DFT-LDA gives MnFe2Co3 (No. 123) (+2.4% biaxial strain in the (110) plane, other dimensions held) a calculated electronic band gap of 0.00 eV.
HSE gives ordered La3AsSe1.5S0.5 (No. 5) (on the lattice of La6P2Se3S) a calculated electronic band gap of 0.00 eV.
HSE gives Au2CuSn (No. 160) (-1.5% biaxial strain in the (10-10) plane, other dimensions held) a calculated electronic band gap of 0.00 eV.
HSE gives HfNbAsP (No. 186) (on the lattice of HfZrAsP) a calculated electronic band gap of 0.00 eV.
DFT-LDA gives ordered Rb0.5Li0.5Cl (No. 129) (+2.4% uniaxial strain along [001], other dimensions held) a calculated electronic band gap of 4.35 eV.
HSE03 gives NiCu4 (No. 87) (-1.2% biaxial strain in the (001) plane) a calculated electronic band gap of 0.00 eV. As measured, unstrained Cu0.8Ni0.2 (alloy) has a band gap of 0 eV (metallic, no gap).
HSE predicts that ordered CaS0.5Te0.5 (No. 166) has a calculated electronic band gap of 2.19 eV.
HSE predicts that TaMo3CN (Cm) has a calculated electronic band gap of 0.00 eV.
DD-RSH-CAM predicts that InAlTe3 (P21/m) (+2.4% shear strain between [010] and [001]) has a calculated electronic band gap of 1.36 eV.
LAK predicts that BeHgZnTe3 (No. 44) has a calculated electronic band gap of 1.33 eV.
optB86b-vdW predicts that orthorhombic GeSe (-0.5% biaxial strain in the (001) plane) has a calculated electronic band gap of 0.84 eV. In the lab, unstrained GeSe (Pnma) shows a band gap of 1.2 eV (optical).
rVV10 predicts that ordered Zr0.5Ti0.5Te2 (No. 10) (+1.8% shear strain between [010] and [100]) has a calculated electronic band gap of 0.00 eV.